DFT results

Calculations on Ni2YB2C [I4/mmm] with DFT (PBEsol) yield a room-temperature resistivity of 29 uOhm cm. When it is measured, the resistivity is 36 μΩ cm (single crystal, 300 K).

Calculations on AgCuIn2 [Pm] with PET-MAD-S 1.6 (machine-learned potential) yield a lowest optical phonon frequency at Γ (imaginary shown as negative) of 59.95 cm⁻¹.

With DFT (PBEsol), we obtain for PdNi5B6 [Cm] a lowest optical phonon frequency at Γ (imaginary shown as negative) of 148.6 cm⁻¹.

Calculations on Ge6SSeTe4 [P3m1] with rVV10 yield a formation energy per atom of -0.2 eV atom⁻¹.

Calculations on AlCuCa [P-6m2] with DFT-LDA yield a DOS near EF (about ±0.2 eV) of 0.632 states/eV per atom, an average Fermi velocity of 6.079 10⁵ m/s and an energy relative to the P-62m phase of 77.32 meV/atom.

With HSE06 hybrid DFT, we obtain for Nb2Ru [P4/mmm] an average volume per atom of 16 Å3/atom.

With DFT (PBEsol), we obtain for PtPdCoNi3 [R3m] a B0 of 229 GPa.

With DFT (PBEsol), we obtain for ZnPt2Sc [I4/mmm] (-2.25% uniaxial strain along [100], other dimensions held) a lowest optical phonon frequency at Γ (imaginary shown as negative) of 108.7 cm⁻¹.